Crystal; Space group; System; Theory; Volume [Å³ per atom]; measured
ZrTiO4; P-4m2; at 2 GPa; PBE; 10.7; -
Cd₅S₃Se₂; R3m, No. 160; uniaxial strain ∥ [0001]: -0.75%; PBEsol; 26.1; -
W3Mo5N8; Cm; +3% biaxial strain in the (001) plane; PBE; 10.6; -
wurtzite MgTe; P6₃mc, No. 186; pressure: 2 GPa; PBE+D3(BJ); 31.4; MgTe (P63mc) at ambient pressure: volume 32.42 Å³/atom (diffraction)
Al₈As₇P; Pmm2, No. 25; -; PBEsol; 22.6; -
Ba₃Ti₂ZrO₉; Cmmm, No. 65; ε_biax = -1.6% in the (001) plane; PBE; 13.4; -
SrPbBiTaO6; Cm; -; SevenNet-0 (machine-learned potential); 17.5; -
ZnSnO₂; Pm, No. 6; -; rev-vdW-DF2; 15.3; -
B1 VC; -; -; GFN1-xTB (tight binding); 8.8; volume 9.14 Å³/atom (diffraction)
TiZrN₂; P4/mmm, No. 123; pressure: 8 GPa; PET-MAD-S 1.6 (machine-learned potential); 10.7; -
YLuSc8Ga2N12; C2/m; -; PET-OMat-S (machine-learned potential); 11.8; -
Hf₃Nb₃SnSb; R3, No. 146; -; PBEsol; 19.4; -
ZrGeO₄; P4/mmm, No. 123; -; MACE-MPA-0 (machine-learned potential); 10.6; ZrGeO4 (I41/a): volume 10.41 Å³/atom (diffraction)
CdZn₅O₆; Cm, No. 8; ε_biax = +1.2% in the (100) plane; revPBE; 13.4; -
Nb₄V₂Si₅; Ibam, No. 72; -; PBE; 14.8; -
SnSi₇C₈; P3m1, No. 156; -; PBE+D3; 11.1; -
PdPtNi₂O₄; C2/m, No. 12; ε_biax = +1.2% in the (100) plane; MACE-MPA-0 (machine-learned potential); 11.5; -
CdZn2O3; C2; -; MACE-MPA-0 (machine-learned potential); 13.8; -
Sc2InGaO6; P-6m2; at 3 GPa; SevenNet-l3i5 (machine-learned potential); 12.2; -
Cd₂SSe; P-6m2, No. 187; ε_biax = -1.2% in the (0001) plane; PBEsol+D3(BJ); 20.5; -
ZrTi7N4; Cm; +1% biaxial strain in the (001) plane; PBEsol; 12.7; -
Pb₂TiSnO₆; P4/mmm, No. 123; -; SevenNet-0 (machine-learned potential); 13.3; -
BaAg₂O₂; I4₁/amd, No. 141; ε_biax = -0.5% in the (110) plane; PW91; 19.3; -
B2 TiZn; Pm-3m, No. 221; Pmma before structural optimization; MACE-MPA-0 (machine-learned potential); 15.5; -